Simulation summary

Experiment gives Lu3NbO7 (alloy, Fm-3m) a band gap of 3.8 eV (absorption edge in optical transmission). At the HSE12 level, Lu3NbO7 in Pnma shows a theoretical smallest direct gap of 4.912 eV. Experimentally, HgBrI (alloy, Cmc21) at ambient pressure has a band gap of 2.7 eV (approximate absorption edge from UV-vis diffuse reflectance). At the SG4 level, HgBrI in Cmc21 (at 4 GPa) shows a theoretical smallest direct gap of 1.123 eV. According to GW (G₀W₀@r2SCAN), Li7TaO6 in R3 (+1% biaxial strain in the (10-10) plane) has a theoretical smallest direct gap of 7.254 eV. Measurements on GaS (hexagonal layered, P63/mmc) at ambient pressure find a smallest direct gap of 3.1 eV. At the HSE06+D3 level, beta-GaS in P63/mmc (at 1 GPa) shows a theoretical smallest direct gap of 2.760 eV. When Ba2BiTaO6 (R-3) is measured, the band gap is 3.2 eV (film, 40 nm, optical absorption). According to HSE12, rhombohedral Ba2BiTaO6 (+1.2% shear strain between [1-100] and [0001]) has a theoretical smallest direct gap of 3.953 eV. According to HSE06, NaZnF3 in R3c has a theoretical smallest direct gap of 6.207 eV. According to HSE06, In7Te10 in R32 (at 3 GPa) has a theoretical smallest direct gap of 1.741 eV. According to HSE06, Cd3Zn3S2Se4 in Pm (-0.8% biaxial strain in the (001) plane) has a theoretical smallest direct gap of 1.747 eV.